r²SCAN predicts that the cesium potassium beryllium arsenide Cs2K2BeAs2 (R-3m) has a V/N of 39.3 Å3/atom.
GGA-PBEsol gives Cu4Zn2Sn2Se7S (P1) (under an applied pressure of 4.5 GPa) a lowest q = 0 optical phonon frequency ν_opt (minus sign if imaginary) of 30.22 cm⁻¹.
AM05 predicts that the rubidium lithium thallium antimonide RbLiTlSb (R3m) has a V/N of 34.2 Å3/atom.
Measurements on ZnO (P63mc) find a highest zone-centre phonon of 552 cm⁻¹ (the silent B1 mode, at 10 K, by inelastic neutron scattering, on a single crystal). r²SCAN predicts that zinc-blende ZnO (+2.4% strain along the [001] axis, no transverse cell relaxation) (remark: without LO-TO splitting) has an ω_max(Γ) of 379 cm⁻¹.
PBEsol+SOC predicts that CoMn (Pm-3m) has a near-Fermi-level density of states (DOS, window half-width ≈ 0.4 eV) of 0.898 states/eV per atom, a largest single-site spin moment (m_max) of 2.793 μB and a largest magnitude of the atomic orbital moment μL of 0.041 μB.
GGA-PBEsol gives K2ZnCdSTe2 (Cm) a calculated bandgap energy of 1.60 eV.
HSE predicts that the scandium tin oxide Sc2Sn2O7 (C2/m) has an average nearest-neighbor distance around Sn (CN = 4) of 1.956 Å.
mTASK gives Pb3SnSTe3 (R3m) (remark: doubtful) a conduction-band effective mass of 0.17 m_0.
r²SCAN gives the tin germanide SnGe (Pmna) a V/N of 28.7 Å3/atom.
TASK gives scandium oxysulphide (P-3m1) (in the unit cell of Sc2O2Se) a calculated bandgap energy of 2.73 eV.
GGA-PBEsol gives the ytterbium manganese antimonide YbMn2Sb2 (P-3m1) a magnetization M of 0.00 μ_B/atom.
DFT-LDA predicts that the strontium nickel silicide SrNi2Si (R-3m) (remark: without LO-TO splitting) has an ω_max(Γ) of 404 cm⁻¹.
r²SCAN gives intermetallic NiAu2CuSn2 (Immm) (under an applied pressure of 4 GPa) a near-Fermi-level density of states (DOS, window half-width ≈ 0.2 eV) of 0.391 states/eV per atom.
r²SCAN gives HgIn4As4Se (R3m) (remark: without LO-TO splitting) an ω_max(Γ) of 224 cm⁻¹.
revPBE0 predicts that Hg5Se4Te (R3m) has a calculated bandgap energy of 0.00 eV.
GGA-PBEsol predicts that intermetallic ZrCuAl (P-6m2) (remark: doubtful: two programs disagree under PBEsol) has a free-carrier plasma energy averaged over all directions of 2.947 eV, an intraband plasma frequency ωp (E ∥ ab) of 3.052 eV, a Drude ħω_p (c-axis component) of 2.727 eV, an orientation-averaged ρλ product of 17.74 10⁻¹⁶ Ω m² and a product of resistivity and electron mean free path along the c direction of 18.00 10⁻¹⁶ Ω m².